At the r2SCAN meta-GGA level, Zn8Be7PtS16 (P1) (remark: the magnetic order is undecided) shows a maximum on-site magnetic moment of 0.81 μB, a μ0M of 0.04 T and an energy of the lowest non-ferromagnetic order relative to the ferromagnetic state of -1 meV per magnetic atom.

At the r²SCAN+rVV10 level, rhombohedral Sc8C5 (R-3m, no. 166) (remark: the magnetic order is undecided) shows a maximum on-site magnetic moment of 0.10 μB, a μ0M of 0.11 T and a spin polarization ratio at the Fermi energy (absolute value) of 94 %.

According to r2SCAN meta-GGA, monoclinic CaFe2I8 (C2/m, no. 12) has a maximum on-site magnetic moment of 3.69 μB, a μ0M of 0.00 T and an energy of the lowest non-ferromagnetic order relative to the ferromagnetic state of -19 meV per magnetic atom.

At the r2SCAN meta-GGA level, rhombohedral Fe2SiO4 (R3m, no. 160) shows a maximum on-site magnetic moment of 3.54 μB, a μ0M of 1.36 T and an energy of the lowest non-ferromagnetic order relative to the ferromagnetic state of 6 meV per magnetic atom. Experimentally, Fe2SiO4 (olivine, Pnma) has an ordered moment of 4.27 μB (for Fe, 40 K, neutron powder diffraction).

At the r2SCAN meta-GGA level, triclinic Ag16Hg7RuSi8O32 (P1, no. 1) (remark: the magnetic order is undecided) shows a maximum on-site magnetic moment of 1.71 μB, a μ0M of 0.04 T, a spin polarization ratio at the Fermi energy (absolute value) of 1 % and an energy of the lowest non-ferromagnetic order relative to the ferromagnetic state of 0.0 meV per magnetic atom.

According to r2SCAN meta-GGA, Li2VSiO5 (P4/nmm) has a maximum on-site magnetic moment of 0.70 μB, a μ0M of 0.00 T and an energy of the lowest non-ferromagnetic order relative to the ferromagnetic state of -1 meV per magnetic atom. When it is measured, the ordered moment is 0.63 μB (for V, at 1.44 K, by neutron diffraction, on a powder).

According to r2SCAN meta-GGA, Ni7P4 (P-6m2) has a maximum on-site magnetic moment of 0.47 μB, a μ0M of 0.00 T, a spin polarization ratio at the Fermi energy (absolute value) of 0.00 % and an energy of the lowest non-ferromagnetic order relative to the ferromagnetic state of -5 meV per magnetic atom.

According to r²SCAN+U+rVV10, alpha-CoV2O6 (C2/m) has a maximum on-site magnetic moment of 2.56 μB, a μ0M of 0.00 T and an energy of the lowest non-ferromagnetic order relative to the ferromagnetic state of -1 meV per magnetic atom. Measurements on CoV2O6 (C2/m) find an ordered moment of 4.77 μB (for Co, 4 K, neutron powder diffraction) and a saturation moment per atom of 0.5 μB (powder, in a saturating field, 2 K, SQUID-VSM).

According to HSE06 hybrid DFT, monoclinic Li16Fe8B7CO32 (C2, no. 5) (remark: the magnetic order is undecided) has a maximum on-site magnetic moment of 3.79 μB, a μ0M of 0.02 T and an energy of the lowest non-ferromagnetic order relative to the ferromagnetic state of -7 meV per magnetic atom.

According to r2SCAN meta-GGA, Mn4Fe3Al (C2/m) has a maximum on-site magnetic moment of 3.40 μB, a μ0M of 0.00 T and a spin polarization ratio at the Fermi energy (absolute value) of 0.00 %.

According to HSE06 hybrid DFT, ZnNiGe2O6 (R3) has a maximum on-site magnetic moment of 1.72 μB, a μ0M of 0.00 T and an energy of the lowest non-ferromagnetic order relative to the ferromagnetic state of -2 meV per magnetic atom.

At the r2SCAN meta-GGA level, tetragonal Zr2Co2Pb (P4/mbm, no. 127) shows a maximum on-site magnetic moment of 1.48 μB, a μ0M of 0.00 T, a spin polarization ratio at the Fermi energy (absolute value) of 0.00 % and an energy of the lowest non-ferromagnetic order relative to the ferromagnetic state of -65 meV per magnetic atom.